First-principles data

When α-Bi is calculated with r2SCANh, the θ_Debye is 124 K. Experimentally, Bi (R-3m) has a Debye temperature of 119 K (rhombohedral). We ran r2SCANh on monoclinic AuRbCl₄ (C2/c) and found that its cell length a is 12.434 Å, its b-axis lattice constant is 5.886 Å, its length of lattice vector c is 9.977 Å and its crystallographic angle β is 101.34 deg. Experimentally, it has b = 5.902 Å (crystal structure determination, on the paper's own axes). We ran LAK on tetragonal Ga₃Co (P4₂/mnm) and found that its E_f is -0.07 eV per atom. Experiment gives it a formation enthalpy of -118 kJ/mol (give or take 0.023, by high-temperature direct synthesis calorimetry). When YAG (Al₅Y₃O₁₂) (Ia3̄d) is calculated with LDA, the calculated bandgap is 4.46 eV. As measured, it has a band gap of 8.0 eV. When ZrW2O8 (P213) is calculated with PBE+U, the calculated bandgap is 3.75 eV. Experiment gives ZrW2O8 (P213) a band gap of 4.0 eV (powder). We ran vdW-DF3-opt2 on pyrite-type RhSe₂ and found that its mean atomic volume is 18.4 Å³/atom. Experiment gives it a volume of 17.84 Å³/atom (diffraction). When rhombohedral TbRbSe₂ (R3̄m) is calculated with vdW-DF3-opt2, the E_f is -1.78 eV per atom. We ran r2SCAN+rVV10 on Heusler Pd₂LiGe (Fm3̄m) and found that its E_f is -0.58 eV per atom. We ran vdW-DF3-opt2 on filled skutterudite Ru₄LaP₁₂ and found that its isotropic modulus of rigidity is 103 GPa, its aggregate Young's modulus is 256 GPa, its polycrystalline Poisson's ratio ν is 0.246, its stiffness matrix element C11 is 303 GPa, its stiffness matrix element C12 is 100 GPa and its stiffness matrix element C13 is 100 GPa. When Zr5Pb3 (P63/mcm) is calculated with rev-vdW-DF2, the E_f is -0.28 eV per atom. In the lab, it shows a formation enthalpy of -404.8 kJ/mol (high-temperature direct synthesis calorimetry). We ran r2SCAN on rock-salt HfN (Fm3̄m) and found that its stiffness matrix element C33 is 628 GPa, its stiffness matrix element C44 is 127 GPa and its stiffness matrix element C66 is 127 GPa. When HfN (Fm-3m) is measured, the C44 is 150 GPa (rock salt). We ran vdW-DF-cx on 211 MAX phase AlTi₂C and found that its E_f is -0.77 eV per atom. When Cs2SnP2Se6 (P21/c) is calculated with BEEF-vdW, the mean atomic volume is 36.6 Å³/atom. Experiment gives Cs2SnP2Se6 (P21/c) a volume of 32.97 Å³/atom (293 K, diffraction). We ran vdW-DF3-opt2 on orthorhombic MnGeO₃ (Pbca) (remark: in its own antiferromagnetic order) and found that its net magnetic moment μ is 0.00 μB per atom. When Cd12Ge17B8O58 (P-4) is calculated with rev-vdW-DF2, the E_f is -1.80 eV per atom. When Heusler AlZrNi₂ is calculated with r2SCAN+D4, the net magnetic moment μ is 0.00 μB per atom. When monoclinic GdNO₅H₂ (P2₁) is calculated with PBE, the cell length a is 6.480 Å, the b-axis lattice constant is 3.758 Å, the length of lattice vector c is 7.920 Å and the crystallographic angle β is 95.54 deg. We ran BEEF-vdW on orthorhombic ZnSb (Pbca) and found that its E_f is -0.04 eV per atom. When ZnSb (Pbca) is measured, the formation enthalpy is -4.552 kcal/mol (298 K). We ran PBE0 on tetragonal CuBaTeF (P4/nmm) and found that its calculated minimum direct band gap is 2.67 eV. Experimentally, CuBaTeF (P4/nmm) has a band gap of 2.3 eV (P4/nmm, 298 K, bulk). When TiOBr (Pmmn) is calculated with r2SCAN+rVV10, the cell length a is 3.485 Å, the b-axis lattice constant is 3.765 Å and the length of lattice vector c is 8.505 Å. Experimentally, it has a = 3.485 Å (short in-plane axis, on the paper's own axes). We ran rVV10 on MgNi3C (Pm-3m) and found that its E_f is -0.08 eV per atom. When defect chalcopyrite In₂HgTe₄ is calculated with BLYP, the E_f is -0.31 eV per atom. We ran rev-vdW-DF2 on orthorhombic InBa₂SbSe₅ (Cmc2₁) and found that its cell length a is 4.320 Å, its b-axis lattice constant is 19.044 Å and its length of lattice vector c is 13.123 Å. When InBa2SbSe5 (Cmc21) is measured, a = 4.305, b = 18.968, c = 13.034 Å (153 K, X-ray diffraction, on the paper's own axes). When C14 Mn₂Hf (P6₃/mmc) is calculated with RPBE, the cell length a is 4.989 Å and the length of lattice vector c is 8.216 Å. When it is measured, a = 4.995, c = 8.213 Å (MgZn2 type, X-ray powder diffraction). We ran HSE06 with spin-orbit coupling on rhombohedral AgAsSe₂ (R3̄m) (on the r2SCAN structure) and found that its calculated bandgap is 0.36 eV. In experiments on AgAsSe2 (rocksalt (B1), Fm-3m), the band gap is 0.9 eV. When cubic RhHo (Pm3̄m) is calculated with r2SCAN+rVV10, the mean atomic volume is 19.0 Å³/atom. Experiment gives it a volume of 19.26 Å³/atom (diffraction). When alpha-WCl₆ is calculated with LAK, the mean atomic volume is 25.9 Å³/atom. Experiment gives it a volume of 25.50 Å³/atom (diffraction). When rock-salt PbSe (Fm3̄m) is calculated with HSE06+D3, the high-frequency dielectric constant is 17.8. Experiment gives it an electronic permittivity of 25.2 (NaCl type, 77 K). When B11 AuTi is calculated with r2SCAN+rVV10, corrected for spin-orbit coupling, the E_f is -0.50 eV per atom. We ran PBEsol on ilmenite-type TiMgO₃ and found that its cell length a is 5.051 Å and its length of lattice vector c is 13.863 Å. In experiments on it, a = 5.054, c = 13.898 Å (ilmenite, ceramic, hexagonal setting, X-ray diffraction). We ran PBEsol on cubic perovskite SnBaO₃ and found that its bulk modulus B_0 is 151 GPa. Experiment gives it a bulk modulus of 145.87 GPa (ceramic, 298 K, 95% dense, derived from measured E and G). When tetragonal AuLaSb₂ (P4/nmm) is calculated with r2SCAN0, the mean atomic volume is 26.2 Å³/atom. Experiment gives AuLaSb2 (P4/nmm) a volume of 25.66 Å³/atom (diffraction).